First-principles data

[PBEsol] CoAgCu3 [I4mm]: magnetic moment = 0.32 μB/atom
[HSEsol] K2LiFeF6 [P-3m1]: magnetic moment = 0.50 μB/atom
[PBE+U] Mn4FeGaO7 [P63/mmc]: magnetic moment = 0.00 μB/atom
[r²SCAN] Sr4IrMnO8 [P4/mmm]: magnetic moment = 0.33 μB/atom
[PW91] CaMn4O8 [R-3m], +1% biaxial strain in the (0001) plane, other dimensions held: magnetic moment = 0.77 μB/atom
[PBEsol] Fe2PtNi [P2/m]: magnetic moment = 1.56 μB/atom
[r²SCAN] Cu3Au-type MnPt3, at 3 GPa: magnetic moment = 1.15 μB/atom [measured: MnPt3 (Cu3Au type, Pm-3m) at ambient pressure: saturation moment per atom = 1.03 μB (77 K)]
[PBE+U] Rb5Fe2VO6 [I-42d]: magnetic moment = 0.43 μB/atom
[LDA (VWN)] Ru2Cu [P4/mmm], in the Al2Cu lattice: magnetic moment = 0.00 μB/atom
[r²SCAN] K2VF6 [Cmcm]: magnetic moment = 0.11 μB/atom
[r²SCAN] KFeTi2O6 [P4/mmm]: magnetic moment = 0.50 μB/atom
[r²SCAN] KCoHfF7 [Cmcm]: magnetic moment = 0.30 μB/atom
[PW91] ZrVF6 [I4/mmm]: magnetic moment = 0.00 μB/atom
[PBEsol] Ti3Fe5 [Im-3m], (001) in-plane biaxial strain of -2%: magnetic moment = 0.53 μB/atom
[PBE] Sc3NiB4 [Immm]: magnetic moment = 0.00 μB/atom
[PBEsol] ScV3As5 [P-62m], at 6 GPa: magnetic moment = 0.23 μB/atom
[r²SCAN] LiCo2 [P63/mmc], FM: magnetic moment = 1.10 μB/atom
[PBE] CrGaBr6, two-dimensional structure: magnetic moment = 0.38 μB/atom
[PBE+U] Ni2InCrO5 [Cmcm]: magnetic moment = 0.00 μB/atom
[LDA (VWN)] Co2NiIn3 [P-3m1]: magnetic moment = 0.25 μB/atom
[PBE] L12 Ni3Pt [Pm-3m]: magnetic moment = 0.57 μB/atom [measured: saturation moment per atom = 0.415 μB (Cu3Au type, 0 K, ordered state)]
[r²SCAN] Ni4Ta2O9 [P-3c1]: magnetic moment = 0.00 μB/atom
[PBEsol] inverse Heusler Fe2NiSi: magnetic moment = 1.12 μB/atom [measured: saturation moment per atom = 1.025 μB (inverse Heusler, Hg2CuTi type, SQUID magnetometry)]
[HSEsol] MnCl2 [P-3m1], on the lattice of TiCl2: magnetic moment = 1.67 μB/atom